Computed values

Crystal & Space group & System & experiment & Method & Remark & Result \\
\hline
In2Al2P3Sb & Amm2 & - & - & vdW-DF-cx & - & formation energy -0.3 eV/atom \\
CoPt$_7$Ni$_6$ & C2/m & uniaxial strain ε = +1.5% along [001] & - & DFT (LDA) & - & electronic DOS in a window of about ±0.4 eV centered on the Fermi energy 1.520 states/eV per atom; spin polarisation of the electronic states near the Fermi level -25.43 %; largest local magnetic moment (spin contribution) 1.771 μB; ΔE vs. the undeformed cell 1.948 meV atom⁻¹; uniaxial stress (tension positive) 3.323 GPa \\
Ti$_6$AlSiC$_4$ & P-6m2 & (0001) plane strained biaxially by -2.25% & - & DFT-PBEsol & - & calculated VBM–CBM gap 0.0 eV \\
NiAl$_7$ & C2/m & (001) plane strained biaxially by -1.5% & - & DFT-PBEsol & doubtful: the k-mesh, or the interpolation on it, may be too coarse & electronic DOS in a window of about ±0.2 eV centered on the Fermi energy 0.399 states/eV per atom \\
Zr$_3$TaTe$_8$ & P2/m & - & - & r2SCAN+D3(BJ) & doubtful: the average over energy may be far from the value at the Fermi level itself, and can even change the other way & electronic DOS in a window of about ±0.4 eV centered on the Fermi energy 0.386 states/eV per atom \\
Hf$_2$ZrTiN$_4$Br$_4$ & - & ultrathin sheet, in-plane strain: +2.25%, biaxial & - & DFT (LDA) & - & ΔE vs. the undeformed cell 12.62 meV atom⁻¹; average in-plane stress (tensile positive) 3.938 N/m \\
Ag$_4$PdNiSn$_2$ & P-4m2 & - & - & DFT-PBEsol & doubtful & total DOS at the Fermi energy 0.429 states/eV per atom \\
AlInO$_3$ & R3c & - & - & DFT-PBEsol & - & hole effective mass (harmonic mean over directions) 2.738 m0 \\
Ga3Al2N5 & I-4m2 & - & - & DFT-PBE & - & cell parameter a 3.178 Å; c-axis lattice parameter 22.40 Å; theoretical density 4.892 g/cm^3; mean distance to the closest neighbouring atom 1.937 Å; shortest bond length from N to its first coordination sphere 1.910 Å; first-shell N bond distance (max.) 1.969 Å \\
BaSrTi2O6 & Fm-3m & - & BaSrTi2O6 (alloy, Pm-3m): smallest direct gap = 3.96 eV (film, optical transmittance) & WC & - & calculated direct band gap 1.747 eV \\
Ta$_3$NbO$_{10}$ & Pm & uniaxial strain ε = +1.5% along [001] & - & DFT-PBE & - & ΔE vs. the undeformed cell 2.135 meV atom⁻¹; uniaxial stress (tension positive) 3.378 GPa \\
SrLaCuO$_4$ & Cmmm & (001) plane strained biaxially by -2.4% & - & DFT-PBEsol & doubtful & average in-plane stress (σ$_{xx}$ + σ$_{yy}$)/2 (tensile > 0) -6.303 GPa \\
Cd2SeTe & P3m1 & - & - & PBE+D3(BJ) & doubtful: it includes the strain energy of another functional's geometry & structural energy difference relative to the P-3m1 form -64.28 meV atom⁻¹ \\
Ga$_2$NP & P3m1 & - & - & DFT (r2SCAN) & - & electronic DOS in a window of about ±0.4 eV centered on the Fermi energy 0.151 states/eV per atom \\
BAl$_5$N$_5$P & P3m1 & uniaxial strain ε = +2.4% along [0001] & - & DFT-PBEsol & - & calculated direct band gap 1.340 eV \\
WRe$_3$ & P4/mmm & - & - & LAK & doubtful & mean Fermi velocity ⟨v$_F$⟩ 7.343 10⁵ m/s \\